Simulation summary

crystal, space group, system, theory, result, expt.
MgCd4O5, Cm, -, DFT (PBEsol), cell parameter a 11.62 Å; unit-cell edge length b 3.480 Å; cell length c 8.601 Å; crystallographic density D_x 6.070 g/cm^3; average nearest-neighbour interatomic distance 2.100 Å; β angle of the conventional unit cell 119.3 °, -
cubic barium metatitanate, Pm-3m, -, DFT (PBEsol), cell parameter a 3.984 Å; crystallographic density D_x 6.122 g/cm^3; average nearest-neighbour interatomic distance 2.157 Å; distance from titanium to the closest atom in its first coordination shell 1.992 Å; maximum first-shell bond length around titanium 1.992 Å, "a = 4.006 Å (diffraction), density = 6.017 g/cm³ (cubic, above 393 K)"
SnSi4C5, R3m, -, DFT (PBE), cell parameter a 3.194 Å; cell length c 39.41 Å; crystallographic density D_x 4.165 g/cm^3; average nearest-neighbour interatomic distance 1.910 Å, -
Zn2ZrTiO6, C2/m, +2% biaxial strain in the (001) plane, DFT (PBE), cell parameter a 12.95 Å; unit-cell edge length b 3.230 Å; cell length c 6.665 Å; crystallographic density D_x 4.635 g/cm^3; average nearest-neighbour interatomic distance 1.961 Å; distance from oxygen to the closest atom in its first coordination shell 1.905 Å, -
Ni2InSb, Pmn21, +0.75% uniaxial strain parallel to [010], DFT (PBE), cell parameter a 3.818 Å; unit-cell edge length b 6.198 Å; cell length c 5.753 Å; crystallographic density D_x 8.634 g/cm^3; average nearest-neighbour interatomic distance 2.580 Å; distance from nickel to the closest atom in its first coordination shell 2.517 Å, -
HfGe2Si3N8, Cm, +2.4% uniaxial strain parallel to [001], DFT (PBEsol), cell parameter a 9.962 Å; unit-cell edge length b 5.774 Å; cell length c 5.927 Å; crystallographic density D_x 6.243 g/cm^3; average nearest-neighbour interatomic distance 1.872 Å; distance from hafnium to the closest atom in its first coordination shell 2.065 Å, -
Na2Mn3Ge5O14, P-1, -, PBE+U, cell parameter a 6.127 Å; unit-cell edge length b 7.124 Å; cell length c 7.909 Å, -
CdHg3I8, P-42m, -, PBE+D3(BJ), cell parameter a 6.231 Å; cell length c 12.43 Å; crystallographic density D_x 5.950 g/cm^3; average nearest-neighbour interatomic distance 2.828 Å, -
Zn4SSe2Te, Cm, -, r2SCAN meta-GGA, cell parameter a 13.37 Å; unit-cell edge length b 4.043 Å; cell length c 6.988 Å; crystallographic density D_x 5.173 g/cm^3; average nearest-neighbour interatomic distance 2.420 Å; β angle of the conventional unit cell 100.2 °, -
Sn2Si3GeN8, Pm, -, r2SCAN meta-GGA, cell parameter a 7.920 Å; unit-cell edge length b 3.091 Å; cell length c 8.060 Å; crystallographic density D_x 4.824 g/cm^3; average nearest-neighbour interatomic distance 1.800 Å; β angle of the conventional unit cell 117.9 °, -
Cr3Fe3Ge2, Amm2, -, DFT (PBEsol), cell parameter a 4.136 Å; unit-cell edge length b 5.022 Å; cell length c 8.944 Å; crystallographic density D_x 8.381 g/cm^3; average nearest-neighbour interatomic distance 2.474 Å; distance from chromium to the closest atom in its first coordination shell 2.454 Å, -
WMoSe4, P-3m1, -1.5% equibiaxial strain in (0001), rev-vdW-DF2, cell parameter a 3.253 Å; cell length c 26.30 Å; crystallographic density D_x 8.208 g/cm^3; average nearest-neighbour interatomic distance 2.534 Å; distance from selenium to the closest atom in its first coordination shell 2.530 Å; maximum first-shell bond length around selenium 2.537 Å, -